DFT (PBE) run on SrPbTi2O6 (I-42m), +0.5% biaxial strain in the (001) plane finished: effective mass of electrons = 0.62 m_e
DFT (r2SCAN) run on CdFe2O4 (I41/amd), +3% shear strain between [110] and [001] finished: net magnetic moment μ = 0.00 μ_B/atom
Stillinger-Weber (force field) run on 18R-zinc monosulfide, [0001] axis strained uniaxially by +0.5% finished: E_strained − E_unstrained = 0.095 meV per atom, uniaxial stress (tension positive) = 0.312 GPa
LAK run on PbSb2O6-type strontium metaantimonate, (0001)-plane biaxial strain: -3.6% finished: volume = 14.2 Å³ per atom; vs experiment: unstrained SrSb2O6 (P-31m): volume 14.35 Å³/atom (294 K, diffraction)
DFT (PBEsol) run on Co3Ag (I4/mmm, no. 139), without spin polarization finished: computed band gap = 0.00 eV
DFT (PBEsol) run on FeZn13 (C2/m) finished: near-Fermi-level density of states (DOS, window half-width ≈ 0.4 eV) = 0.296 states/eV per atom
rev-vdW-DF2 run on GeSb2SeTe3 (Cm, no. 8) finished: volume = 29.9 Å³ per atom
SCAN run on sodium plumbite (C2/c, no. 15) finished: effective mass of electrons = 0.68 m_e
DFT (PBEsol) run on Ni2AgAl (Fm-3m, no. 225), using the Ni2GaAl cell parameters finished: near-Fermi-level density of states (DOS, window half-width ≈ 0.2 eV) = 0.534 states/eV per atom, avg. Fermi velocity v_F = 5.484 10⁵ m/s, maximum spin magnetic moment on a single atom = 0.000 μ_B
DFT (r2SCAN) run on CdBe4Au3 (R3) finished: computed band gap = 0.00 eV
DFT (PBE) run on SnSiO4 (Cmmm), on the lattice of SnGeO4 finished: bulk elastic modulus = 141 GPa
DFT (PBE) run on Zr4Co7Ge6 (Im-3m, no. 229), (111)-plane biaxial strain: +3.6% finished: volume = 15.1 Å³ per atom
PET-OMat-S+D3(BJ) (machine-learned potential) run on Cu2InGaO4 (Pnnm), +2% biaxial strain in the (100) plane, other dimensions held finished: E_strained − E_unstrained = 11.40 meV per atom, mean in-plane stress σ_∥ (positive = tensile) = 6.888 GPa
DFT (r2SCAN) run on Ag6MnV2F18 (P-1, no. 2) finished: net magnetic moment μ = 0.18 μ_B/atom
DFT (PBEsol) run on CoNiGeSi (P21/m), -4.5% biaxial strain in the (001) plane finished: E_strained − E_unstrained = 49.04 meV per atom, mean in-plane stress σ_∥ (positive = tensile) = -14.34 GPa
DFT (PBEsol) run on Ga2NP (R3m, no. 160), using the Al2NP cell parameters finished: mean nearest-neighbour distance = 2.043 angstrom